When Pt2IrFe in #225 is calculated with DFT (PBE), the volume is 14.9 Å³/atom.

We ran DFT (PBEsol) on Ga2SrSe4 in #66 and found that its mean electron effective mass is 0.34 m_e.

When NbCrO4 in #65 (ferromagnetic order) is calculated with hybrid DFT (HSE06), the largest spin moment on one atom is 2.467 μB.

When Ga2InPAs2 in #156 (+2% [11-20] uniaxial strain) is calculated with GFN1-xTB (tight binding) (remark: without LO-TO splitting), the highest zone-center phonon frequency is 331 cm-1.

When Pb2SSe in #166 is calculated with DFT (r2SCAN), the theoretical band gap is 0.66 eV. When PbS0.5Se0.5 (alloy, Fm-3m) is measured, the band gap is 0.33 eV (300 K).

We ran DFT (PBEsol) on GaCr3O in #221 (at the lattice parameters of Cr3GaN) and found that its largest spin moment on one atom is 0.000 μB, its Poisson's ratio (Hill average) is 0.288, its longitudinal speed of sound in a polycrystal is 7.478 km/s, its transverse speed of sound in a polycrystal is 4.083 km/s and its elastic Debye temperature is 613.7 K.

When LiGaS2 in R3m is calculated with DFT (PBEsol), the density is 2.977 g/cm³, the mean distance to the nearest neighbour is 2.243 Å, the lattice constant a is 3.768 Å, the lattice constant c is 19.16 Å and the mean distance from the S site to its 4 nearest neighbours is 2.341 Å. In the lab, LiGaS2 (Pna21) shows a density of 2.94 g/cm³ (calculated X-ray density).

We ran PW91 on Na2Hg2CS in P-6m2 and found that its volume is 22.6 Å³/atom.

We ran BLYP on BaPbZr2O6 in Amm2 and found that its mean electron effective mass is 0.74 m_e.

When TiMo3CN3 in P3m1 is calculated with DFT (PBEsol), the lowest optical phonon at the zone centre (negative if imaginary) is 139.2 cm⁻¹.

When ZrBa2Te4 in #139 is calculated with DFT (PBEsol), the lattice constant a is 5.510 Å, the lattice constant c is 17.24 Å, the density is 5.561 g/cm³ and the mean distance to the nearest neighbour is 2.964 Å.

We ran PET-MAD-S 1.6 (machine-learned potential) on Sr2PH in #123 and found that its bulk modulus is 42 GPa.

When In3Au in #12 (biaxial ε_∥ = -2.25%, (001) plane) is calculated with DFT (PBEsol), the lattice constant a is 6.042 Å, the lattice constant b is 3.495 Å, the lattice constant c is 8.982 Å, the density is 9.756 g/cm³, the mean distance to the nearest neighbour is 2.885 Å and the shortest distance from In to its first shell of neighbours is 2.802 Å.

When ScGe2GaSe5 in #156 is calculated with DFT (PBEsol) (remark: doubtful), the density of states within about 0.2 eV of the Fermi level is 0.111 states/eV per atom.

When Ga in #64 (biaxial ε_∥ = -3%, (001) plane) is calculated with PET-OMAD-S (machine-learned potential), the volume is 18.4 Å³/atom. Measurements on unstrained Ga (Cmce) find a volume of 19.59 Å³/atom (diffraction).

When cubic K2SnBr6 in Fm-3m is calculated with DFT (PBEsol), the Poisson's ratio (Hill average) is 0.296, the longitudinal speed of sound in a polycrystal is 2.420 km/s, the transverse speed of sound in a polycrystal is 1.303 km/s and the elastic Debye temperature is 135.9 K.

We ran DFT (LDA) on Sr2PbO4 in Pbam and found that its theoretical smallest direct gap is 1.540 eV. In experiments on it, the optical gap is 1.75 eV (roughly, at room temperature, by diffuse reflectance, on a powder).

We ran DFT (PBEsol) on Ge2SbGaTe5 in #156 and found that its density of states within about 0.2 eV of the Fermi level is 0.295 states/eV per atom.

When PtCrO2 in #12 (biaxial ε_∥ = +1%, (010) plane) is calculated with DFT (PBEsol), the longest distance from O to its first shell of neighbours is 2.019 Å and the strain normal to the (010) plane is -0.919 %.

We ran PET-OMAD-S (machine-learned potential) on hexagonal CdSe and found that its volume is 28.2 Å³/atom. As measured, it has a volume of 28.05 Å³/atom (diffraction).

We ran DFT (LDA) on HfO2 in #29 and found that its hole mass (harmonic mean over directions) is 1.913 m_e.

When Al2InSb3 in #156 is calculated with DFT (PBEsol), the hole mass (harmonic mean over directions) is 0.113 m_e, the shear modulus (Hill average) is 25.81 GPa, the Young's modulus (Hill average) is 66.04 GPa, the elastic constant C11 is 88.86 GPa and the elastic constant C12 is 32.69 GPa.

We ran PET-OMat-S (machine-learned potential) on ZnCuSe2 in #160 (biaxial ε_∥ = +1%, (0001) plane) and found that its volume is 22.4 Å³/atom.

We ran DFT (PBE) on NbVO4 in #51 (-3% [010] uniaxial strain) and found that its lattice constant a is 6.104 Å, its lattice constant b is 3.853 Å, its lattice constant c is 9.071 Å, its density is 3.236 g/cm³, its mean distance to the nearest neighbour is 1.885 Å and its shortest distance from V to its first shell of neighbours is 1.785 Å.